Compound & Space group & Case & Functional & Remark & Result & expt. \\
\hline
YAlSi2O7 & C2 & - & DFT (PBEsol) & without LO-TO splitting & highest Γ-point phonon frequency 971 1/cm & - \\
HgZnSeTe & No. 160 & [0001] axis strained uniaxially by -2% & MACE-MPA-0 (machine-learned potential) & without LO-TO splitting & highest Γ-point phonon frequency 190 1/cm & - \\
rhombohedral BiFeO$_3$ & - & [0001] axis strained uniaxially by +3% & rSCAN & not the ground state & volume 13 Å³ per atom & unstrained BiFeO3 (R3c): volume = 12.47 Å³/atom (295 K, diffraction) \\
ScGa$_3$C$_3$ & No. 187 & - & DFT-LDA & without LO-TO splitting & highest Γ-point phonon frequency 626 1/cm & - \\